First-principles data

Formula & Space group & Case & Theory & Remark & Result & expt. \\
\hline
ordered GeS0.25Se0.75 & #25 & - & GW (G₀W₀@PBE) & - & calculated electronic band gap 0.7 eV & GeS0.25Se0.75 (alloy, Pnma): band gap 1.27 eV (nanostructure, diffuse reflectance) \\
ordered GaSe0.5S0.5 & - & sheet, biaxially strained in plane by +1% & DFT-PBE & - & electron band mass 0.19 m_0 & - \\
K2SeBr6 (potassium hexabromoselenate) & #225 & - & PBE0@PBE & - & calculated smallest valence-to-conduction band gap at the same k-point 3.728 eV & - \\
CrS2 & Pa-3 & - & DFT (r2SCAN) & - & near-Fermi-level density of states (DOS, window half-width ≈ 0.4 eV) 0.141 states/eV per atom; DOS spin polarization near EF -27.99 %; maximum site-projected spin moment 2.674 μ_B & - \\
alpha-Ta2C & P-3m1 & -1% biaxial strain in the (0001) plane & SevenNet-0 (machine-learned potential) & - & strain energy 3.048 meV per atom; ⟨σ∥⟩ (tension positive) -3.467 GPa & - \\
ruthenium cobalt iridium silicide (Ru2CoIrSi8) & #160 & - & DFT-PBEsol & - & volume per atom 14 A^3/atom & - \\
CGe3 & #156 & - & RPBE & doubtful & average Fermi velocity 4.612 10⁵ m/s & - \\
InCu3O2 & Pmma & - & LAK & doubtful: it includes the strain energy of another functional's geometry & formation energy per atom -0.6 eV atom⁻¹ & - \\
NaSi (sodium silicide) & #15 & (001) biaxial strain, ε∥ = +2.4%, ε⊥ = 0 & HSE06@PBE & - & calculated smallest valence-to-conduction band gap at the same k-point 1.695 eV & - \\
intermetallic Hg3Bi2 & #224 & - & PET-OMAD-S (machine-learned potential) & - & volume per atom 33 A^3/atom & - \\
strontium hafnium tin oxide (Sr2HfSnO6) & #87 & - & AM05 & - & volume per atom 13 A^3/atom & - \\
Ni4SiGe3 & Pm & -1% biaxial strain in the (001) plane & DFT (LDA) & - & calculated electronic band gap 0.0 eV & - \\
intermetallic Fe4Pt3Pd & #65 & (010) in-plane biaxial strain of +0.5% & DFT-PBE & - & net magnetization 1.6 μB/atom & - \\
zinc gold silicide (Zn3Au3Si2) & #47 & at a pressure of 8 GPa & DFT-PBE & - & calculated electronic band gap 0.0 eV & - \\
ordered Ga0.25Al0.75As & #38 & -3% [100] uniaxial strain & r2SCAN+D3(BJ)-ATM & - & volume per atom 22 A^3/atom & - \\
ZrHfP2Cl2 & - & sheet & DFT-PBEsol & - & average two-dimensional elastic modulus E2D 59.29 N/m & - \\